Computed values

rhombohedral GaP (gallium monophosphide) (R-3m, #166), +1.5% shear strain between [11-20] and [1-100] by PBEsol (remark: without LO-TO splitting) -> highest-frequency Γ mode without LO–TO splitting 459 cm⁻¹ [experiment: unstrained GaP (zincblende, F-43m): highest zone-centre phonon = 365 cm⁻¹ (quoted experimental phonon frequency)]
rhombohedral TiNb3S6Se2 (R-3m, #166) by PBEsol -> formation energy from the elements -1.1 eV/atom
NaC12, freestanding sheet by PBEsol -> DOS near EF (about ±0.2 eV) 0.200 states/eV per atom
delafossite ScAgO2 by r2SCAN -> G_VRH 39.60 GPa, E_Hill 108.3 GPa, elastic stiffness c11 215.6 GPa, elastic stiffness c12 68.69 GPa, elastic stiffness c13 83.92 GPa
Co3N (P6322), spins ferromagnetic by r2SCAN -> atomic volume 10 A^3/atom
In2Al3PAs4 (Imm2), +2% biaxial strain in the (001) plane by HSE06 -> theoretical minimum direct band gap 1.857 eV
NaBaLaBr6 (P3), +1% biaxial strain in the (0001) plane by PBEsol -> theoretical minimum direct band gap 3.254 eV
tetragonal VSiSe (P4/nmm, #129) by PBEsol+DMFT -> theoretical VBM–CBM gap 0.0 eV
tetragonal La2Lu2Ge2O (I4/mmm, #139) by LDA (VWN) -> DOS near EF (about ±0.2 eV) 0.974 states/eV per atom
orthorhombic Zr2S3Se (Fmm2, #42), at 16 GPa by rVV10 -> atomic volume 17 A^3/atom
Mg4PdAg2 (R-3m) by PET-OMat-S (machine-learned potential) -> formation energy from the elements -0.3 eV/atom
tetragonal BaIn2O4 (I4/mmm, #139) by rev-vdW-DF2 (remark: without LO-TO splitting) -> highest-frequency Γ mode without LO–TO splitting 681 cm⁻¹
trigonal CaIrAlO6 (P-31c, #163) by PBEsol -> atomic volume 12 A^3/atom
tetragonal TiCoCu (I4mm, #107), at 7.5 GPa by PBEsol -> lattice parameter a 2.993 Å, lattice constant c 7.919 Å, crystal density 7.975 g cm⁻³, nearest-neighbor distance averaged over all atoms 2.457 Å
orthorhombic Sr2CaNP (Imma, #74), on the lattice of Sr2CaNAs by PBEsol -> nearest-neighbor distance averaged over all atoms 2.574 Å, average nearest-neighbor distance at the 11-coordinate P site 3.440 Å
YAgO2 (R-3m) by LDA (remark: doubtful: it includes the strain energy of another functional's geometry) -> formation energy from the elements -2.5 eV/atom